Computed values

Au4SrAs2 (R-3m) was studied in MACE-MPA-0 (machine-learned potential), where its average volume per atom equals 22 Å3/atom.
Within TM, MnN (I4/mmm) is found to have an average volume per atom of 9 Å3/atom.
Within MACE-MPA-0 (machine-learned potential), Ta2RuAl3 (P63/mmc) is found to have an average volume per atom of 16 Å3/atom.
GaPd (Pm-3m) was studied in r²SCAN+rVV10, where its average volume per atom equals 14 Å3/atom. Measurements on GaPd (P213) find a volume of 14.68 Å³/atom (295 K, diffraction).
Al2MnV (Imm2) was studied in DFT-r2SCAN, where its average volume per atom equals 13 Å3/atom.
GeSn (P63mc) (+1% uniaxial strain along [0001]) was studied in GFN1-xTB (tight binding), where its average volume per atom equals 28 Å3/atom.
Within revPBE0, I6RhTlZn (P312) is found to have an average volume per atom of 40 Å3/atom.
Within DFT-PBEsol, AlBGa4N6 (R3) is found to have an average volume per atom of 10 Å3/atom.
AgLiS (F-43m) was studied in PET-OMAD-S (machine-learned potential), where its average volume per atom equals 17 Å3/atom.
Within vdW-DF-cx, Ba2Cu3O5 (Cmmm) is found to have an average volume per atom of 15 Å3/atom.
HfN2Sc (P63/mmc) was studied in DFT-r2SCAN, where its average volume per atom equals 12 Å3/atom.
Na2POF5 (Imm2) was studied in MS1, where its average volume per atom equals 15 Å3/atom.
Mg3Nb2Pt6Ta (Cmmm) was studied in DFT-HSE06, where its average volume per atom equals 16 Å3/atom.
Within DFT-r2SCAN, dreyerite (BiO4V) is found to have an average volume per atom of 14 Å3/atom. As measured, it has a volume of 14.63 Å³/atom (diffraction).
Within DFT-HSE06, ZrTiZn (I4mm) is found to have an average volume per atom of 18 Å3/atom.
BiNaO6Sc2 (R3) (at 16 GPa) was studied in SevenNet-0 (machine-learned potential), where its average volume per atom equals 12 Å3/atom.
Cr2Ir (Fd-3m) was studied in DFT (LDA), where its average volume per atom equals 12 Å3/atom.
Within EAM (force field), CuMg2Ni (Fm-3m) is found to have an average volume per atom of 17 Å3/atom.
Within DFT-r2SCAN, Mo3V2Zr (P2/m) is found to have an average volume per atom of 16 Å3/atom.
Within HISS+SOC, AuMg4Pd2Rh (R-3m) is found to have an average volume per atom of 16 Å3/atom.
inverse perovskite AuK3O was studied in SevenNet-0 (machine-learned potential), where its average volume per atom equals 30 Å3/atom. In the lab, it shows a volume of 28.78 Å³/atom (diffraction).
Within DFT-PBEsol, MgScZn2 (Fm-3m) is found to have an average volume per atom of 17 Å3/atom.
NaGeP (P63mc) was studied in AM05, where its average volume per atom equals 22 Å3/atom.
Within DFT-PBEsol, spinel MgO4V2 (+3% biaxial strain in the (001) plane) (remark: not the ground state) is found to have an average volume per atom of 10 Å3/atom. When unstrained MgO4V2 (Fd-3m) is measured, the volume is 10.66 Å³/atom (diffraction).